According to r2SCAN, a neutral boron interstitial in Nb$_{2}$FeB$_{2}$ [P4/mbm, no. 127] (30-atom supercell) has a near-Fermi-level density of states (DOS, window half-width ≈ 0.4 eV) of 0.341 states/eV per atom, a DOS spin polarization near E$_{F}$ of 10.97 %, a total spin moment per cell of 11.22 μ_B and a highest spin moment of any atom of 2.163 μ_B.

According to rMS-RPBEl, Ni2BiSbO8 [Imm2] (remark: doubtful: it includes the strain energy of another functional's geometry) has a NiBiO$_{4}$–NiSbO$_{4}$ mixing energy (I41md endmembers as reference) of 6.453 meV atom⁻¹.

At the PBEsol level, the (110) surface of MgNbOsGa [F-43m, no. 216] (11.0-Å-thick slab) shows an E$_{surf}$ of 2.0 J/m^2.

At the PET-OMat-S (machine-learned potential) level, a neutral La vacancy in LaRhAl5 [P4/mmm] (28-atom cell, from the pure elements) shows a ΔE$_{f}$ of 2.9 eV.

At the r2SCAN+D3(BJ) level, a freestanding sheet of BaBi$_{2}$O$_{4}$ [C2/m, no. 12] (number of layers: 2) shows an energy of cleavage of 0.4 J/m^2.

According to RS-DDH, a neutral mercury interstitial in Ag$_{2}$HgSe$_{2}$ [C2/m, no. 12] (35-atom supercell) has a calculated width of the largest electronic gap close to E$_{F}$ of 0.947 eV and a calculated E$_{LUMO}$ − E$_{HOMO}$ of 0.947 eV.

According to PBEsol, Ta2MnFe [Fm-3m] has a near-Fermi-level density of states (DOS, window half-width ≈ 0.2 eV) of 0.744 states/eV per atom, a mean Fermi speed of 3.399 10⁵ m/s, a DOS spin polarization near E$_{F}$ of 61.26 %, a Hill-averaged shear modulus G$_{H}$ of 92.75 GPa, a Young's modulus E in the Hill approximation of 247.6 GPa and an elastic modulus C$_{11}$ of 391.3 GPa.

At the PBEsol level, the (100) surface of ZrTa$_{2}$N [P4/nmm, no. 129] (6.6-Å-thick slab) shows a vacuum work function of 3.7 eV.

According to LDA, Ta$_{3}$W$_{13}$ [Amm2, no. 38] has a calculated VBM–CBM gap of 0.0 eV.

At the PET-OMat-S+D3(BJ) (machine-learned potential) level, a neutral vacant iodine site (site 2 of 2) in NbCl$_{2}$I$_{2}$ [Immm, no. 71] (40-atom supercell, referenced to the pure elements) shows a ΔE$_{f}$ of 1.9 eV.

According to BEEF-vdW, the (11-20) surface of Ta$_{2}$CN [P-6m2, no. 187] (8.9-Å-thick slab) has a vacuum work function of 4.6 eV.

At the r2SCAN level, Zn$_{4}$SSe$_{2}$Te [I-4, no. 82] shows a lattice constant a of 5.713 Å and a lattice constant c of 11.39 Å.

At the r2SCAN level, LaZrSbO$_{6}$ [P312, no. 149] shows an average volume per atom of 15 Å³/atom.

According to r2SCAN, K2Au2ZrTe4 [C222] has an average volume per atom of 33 Å³/atom.

At the PBEsol level, a ruthenium atom occupying an indium lattice site in thortveitite-type indium germanate (substitution level 1/6) shows a total spin moment per cell of 1.074 μ_B and a highest spin moment of any atom of 0.709 μ_B.

According to SCAN+rVV10, Ti substituting for Mo in 2H-MoTe2 [P63/mmc] (1 in 8) (remark: doubtful: it includes the strain energy of another functional's geometry) has a substitution energy E$_{sub}$ of -0.5 eV.

According to r2SCAN+SOC, a sulfur atom occupying a tellurium lattice site (next to 1 Ge and 2 Sb) in a sheet of GeSbTe$_{3}$ (4.17% S substitution) has a near-Fermi-level density of states (DOS, window half-width ≈ 0.4 eV) of 0.473 states/eV per atom.

According to PBEsol, tetragonal DyRh2Si2 [I4/mmm, No. 139] has a formation energy of -1.2 eV/atom.

At the HISS level, the (010) surface of Rh2CuAl8 [C2/m] (20.4 Å film) (remark: doubtful: it includes the strain energy of another functional's geometry) shows an E$_{surf}$ of 1.2 J/m^2.

According to MACE-MPA-0 (machine-learned potential), SrBiO$_{3}$ [R-3, no. 148] has an average volume per atom of 16 Å³/atom. In the lab, SrBiO3 (P21/c) shows a volume of 15.38 Å³/atom (diffraction).

According to HISS, the (010) surface of K2HOBr [P21/m] (4.2 Å film) has a calculated VBM–CBM gap of 5.4 eV.

According to r2SCAN, a neutral vacant copper site in Mg$_{4}$Au$_{3}$Cu [R-3m, no. 166] (32-atom supercell) has a near-Fermi-level density of states (DOS, window half-width ≈ 0.4 eV) of 0.272 states/eV per atom.

At the r2SCAN level, a neutral interstitial oxygen atom in ScCuZrSe$_{4}$ [Imma, no. 74] (28-atom supercell, referenced to the pure elements) shows a ΔE$_{f}$ of -1.2 eV.

According to PBEsol, a neutral silicon antisite on the copper site in Sr$_{2}$Ir$_{2}$CuSi$_{3}$ [Amm2, no. 38] (32-atom supercell, referenced to the pure elements) has a ΔE$_{f}$ of -0.5 eV.